At the HSE06@PBE level, the (10-10) surface of wurtzite SiGe (space group P63mc) (16.9 Å film, hydrogen-capped) shows a VBM depth below vacuum of 4.62 eV.

At the rev-vdW-DF2 level, a sheet of SnGeSe2 (space group Pmc21) (3 layers) (remark: doubtful) shows a VBM depth below vacuum of 4.95 eV.

According to PBEsol, the (11-20) surface plane of CdHgSSe (space group P3m1) (4.2 Å thin film) has a VBM depth below vacuum of 5.78 eV.

At the r2SCAN level, the (11-20) surface plane of Al₂NP (space group P3m1) (8.7 Å thin film) shows a VBM depth below vacuum of 5.22 eV.

According to PBE+D3(BJ), a two-dimensional structure of 4H-SnS₂ (2-layer stack) has a VBM depth below vacuum of 6.72 eV. Measurements on SnS2 (P-3m1) find an ionisation energy of 6.44 eV (single crystal, 300 K, slight surface contamination, possible band bending, XPS).

At the PBEsol level, a Cr dopant on a W site in a sheet of WSSe (x_Cr = 25%) (remark: doubtful) shows a VBM depth below vacuum of 5.13 eV.

According to HSE06@PBE, a two-dimensional structure of gamma-GaSe (space group R3m) (2-layer stack) has a VBM depth below vacuum of 5.84 eV. Experimentally, GaSe (phase not stated) has an ionisation energy of 5.4 eV.

At the r2SCAN+D3(BJ) level, a two-dimensional structure of BiSbSeTe₂ (space group R3m) (3-layer stack) (remark: doubtful) shows a VBM depth below vacuum of 4.80 eV.

According to PBE+D3, a thin (111)-oriented layer of CaCl₂ (~8 Å thick, outermost Cl replaced by Br) has a VBM depth below vacuum of 7.40 eV.

According to PBE, the (11-20) surface plane of Na₃Cl₂I (space group P-3m1) (8.5 Å thin film) has a VBM depth below vacuum of 5.65 eV.

According to r2SCAN+rVV10, a two-dimensional structure of orthorhombic GeSe (2-layer stack) has a VBM depth below vacuum of 4.70 eV. Measurements on GeSe (orthorhombic layered, Pnma) find an ionisation energy of 5.48 eV (XPS).

According to PBE, the (100) surface plane of HfZrO₄ (space group Pmmn) (5.4 Å thin film) has a VBM depth below vacuum of 4.83 eV.

At the PBE+D3(BJ) level, the (110) surface of MgCdSe2 (space group I-42d) (6.4 Å film) shows a VBM depth below vacuum of 5.87 eV.

According to PBE, the (010) surface plane of GeSiO₄ (space group Cc) (4.4 Å thin film) has a VBM depth below vacuum of 8.28 eV.

According to HSE06, the (110) surface of 3C-SiC (space group F-43m) (18.6 Å film, hydrogen-capped) has a VBM depth below vacuum of 5.69 eV.

At the r2SCAN level, the (110) surface of MgCdO2 (space group P4/mmm) (11.5 Å film) shows a VBM depth below vacuum of 4.34 eV.

According to PBE+D3(BJ), a two-dimensional structure of SnZnSe₂ (space group R3m) (2-layer stack) (remark: doubtful) has a VBM depth below vacuum of 6.16 eV.

At the PBE level, the (001) surface plane of wolframite-type ScTaO₄ (space group P2/c) (5.1 Å thin film) shows a VBM depth below vacuum of 6.82 eV.

At the PBE level, the (010) surface plane of SnSi₂ (space group Imm2) (H-capped slab of thickness 12.4 Å) shows a VBM depth below vacuum of 4.49 eV.

According to HSE06@PBE, the (110) surface plane of GaP (15.4 Å thin film) has a VBM depth below vacuum of 5.74 eV. In experiments on it, the ionisation energy is 5.98 eV (single crystal, (110) face, 1x1 surface).

According to LDA, a two-dimensional structure of alpha-SnO (space group P4/nmm) (2-layer stack) has a VBM depth below vacuum of 4.56 eV. When SnO (P4/nmm) is measured, the ionisation energy is 4.65 eV (film, p-type, measured in air, photoelectron spectroscopy in air).

According to HSE06@PBE, the (10-10) surface plane of GaAl₅N₆ (space group P31m) (14.1 Å thin film) has a VBM depth below vacuum of 6.77 eV.

According to r2SCAN, the (110) surface plane of MgLiBi (space group F-43m) (9.2 Å thin film) (remark: doubtful: the cells may differ in a second way, such as a distortion that only some of them made, so their differences needn't come from the stated change) has a VBM depth below vacuum of 4.28 eV.

At the HSEsol level, the (11-20) surface plane of Pb₂STe (space group R-3m) (4.4 Å thin film) shows a VBM depth below vacuum of 5.26 eV.